DFT results

crystal, space group, system, functional, remark, calculated bandgap energy [eV], observed
Ba4Li8SnBiAs6, I-42m, -, GAM, -, 0.00, -
Sc6CrIr5, "Immm, orthorhombic", pressure: 6 GPa, PBEsol+DMFT, -, 0.00, -
CuTi2Sb3, "P-4m2, tetragonal", +1.8% shear deformation between [100] and [001], HSE06 hybrid DFT, -, 0.00, -
Au2AgSn, "P4/mmm, tetragonal", -, DFT (PBEsol), -, 0.00, -
V5Tl, "Cmmm, orthorhombic", -, r²SCAN+SOC, -, 0.00, -
ScVTa2O8, "P2, monoclinic", "biaxial ε_∥ = +3%, (001) plane", r2SCAN meta-GGA, -, 0.76, -
Pb2SiS4, P21/m, -, MS-B86bl, -, 2.01, -
C10H18Br2N4S2Sn, "P-1, triclinic", uniaxial strain ε = -1.2% along [010], HSE06+D3(BJ), doubtful: the cell's symmetry or starting geometry may have kept it from a lower structure, 4.53, -
NbWCoCu, "Pmm2, orthorhombic", -, HSEsol, -, 0.00, -
PbHgSi2P4, "I-4, tetragonal", -, DFT-LDA, -, 0.00, -
ZrTa3Pt2Ge4, "P1, triclinic", "P1 ordering, 44% unlike pairs", r²SCAN+D3(BJ)-ATM, -, 0.00, -
chalcopyrite CuBSe2, -, -, MVS, -, 1.94, -
HfSc2Ga4, Immm, on the lattice of HfTi2Ga4, HSE06 hybrid DFT, -, 0.00, -
MgTa2O6, "P4_2/mnm, tetragonal", "biaxial ε_∥ = -1.5%, (001) plane", HSE06 hybrid DFT, -, 4.54, unstrained MgTa2O6 (P42/mnm): band gap 4.28 eV (absorption edge in optical transmission)
Ge9Sn, "I-4, tetragonal", -, r2SCAN meta-GGA, doubtful: the gap is so narrow that the bands may be crossed or inverted, 0.11, "Ge0.9Sn0.1 (alloy, Fd-3m): smallest direct gap 0.53 eV (film, 59 nm, 82 K, photovoltage spectroscopy)"
SbTlF6, "R-3, rhombohedral", -, DFT (PBEsol), -, 3.95, -
GeSn3TeSe3, "Immm, orthorhombic", -, DFT (PBEsol), -, 0.00, -
Co4CuSe8, "F-43m, cubic", "biaxial ε_∥ = +1%, (111) plane", HSE06 hybrid DFT, -, 0.00, -
MgZrHg, P4/nmm, on the lattice of MgZrZn, DFT-LDA, -, 0.00, -
MnCo, "Cmmm, orthorhombic", -, DFT (PBEsol), not the ground state; doubtful, 0.00, -
W4Se5Te3, "Cm, monoclinic", uniaxial strain ε = +2.4% along [010], HSE06@PBE, -, 1.26, -
YAg5, C2/m, -, DFT (PBEsol), doubtful: it relaxed to a cell whose proportions differ from the given one's by over 8%, 0.00, -
Zr3TiCo4Ge4, Pm, +2.4% uniaxial strain along [100], r2SCAN meta-GGA, -, 0.00, -
Au7Li, "I4/mmm, tetragonal", lattice fixed to that of Au7Cu, HSE06 hybrid DFT, -, 0.00, -